Simulation summary

Task: estimate the HSE06@PBE result for ordered In$_{0.4}$Ga$_{0.6}$N [C2, no. 5].
Answer: theoretical E$_g$ 1.74 eV
As measured, In0.4Ga0.6N (alloy, P63mc) has a band gap of 2.05 eV (film, optical transmission).

Q: What does LDA give for Ta10Ge3Si3 [Fmm2]?
A: The theoretical E$_g$ is 0.00 eV.

Q: What does GGA-PBE give for ordered Mg$_{0.5}$Zn$_{0.5}$O [R$\bar{3}$m, no. 166] (under uniaxial strain of +4.5% in the [0001] direction, other dimensions fixed)?
A: The theoretical E$_g$ is 2.02 eV.
Experiment gives Mg0.5Zn0.5O (alloy, P63mc) a band gap of 4.5 eV (film).

Task: estimate the GW (G₀W₀@PBE) result for CsPbBrCl$_2$ perovskite [P4/mmm, no. 123] (under uniaxial strain of +2.25% in the [001] direction, other dimensions fixed).
Answer: theoretical E$_g$ 2.74 eV
Experimentally, unstrained CsPbBrCl2 (alloy, Pnma) has a band gap of 2.88 eV.

Q: What does HSEsol give for Sn$_3$MoSe$_4$Te$_4$ [P3m1, no. 156]?
A: The theoretical E$_g$ is 0.00 eV.

Task: estimate the GGA-PBE result for WO3 [P-421m] (+1.2% biaxial strain in the (001) plane).
Answer: theoretical E$_g$ 1.53 eV
Experimentally, WO3 (P21/c) has a band gap of 2.8 eV (n-type).

Q: What does HSE06@PBE give for SrPbSn2O6 [I-42m]?
A: The theoretical E$_g$ is 2.42 eV.

Task: estimate the PBE+D3(BJ) result for CdHgAsBr [P3m1, no. 156].
Answer: theoretical E$_g$ 0.00 eV

Task: estimate the HSE result for PbCd$_2$Se$_3$ [Imm2, no. 44].
Answer: theoretical E$_g$ 2.26 eV

Q: What does PBE+D3(BJ) give for copper(II) oxide [P4$_2$/mmc, no. 131] (at a pressure of 8 GPa)?
A: The theoretical E$_g$ is 0.00 eV.

Q: What does GFN1-xTB (tight binding) give for MoSi$_7$C$_8$ [R3m, no. 160] (at a pressure of 2 GPa)?
A: The theoretical E$_g$ is 0.00 eV.

Task: estimate the GGA-PBE result for Al$_2$GaP$_3$ [Imm2, no. 44].
Answer: theoretical E$_g$ 1.74 eV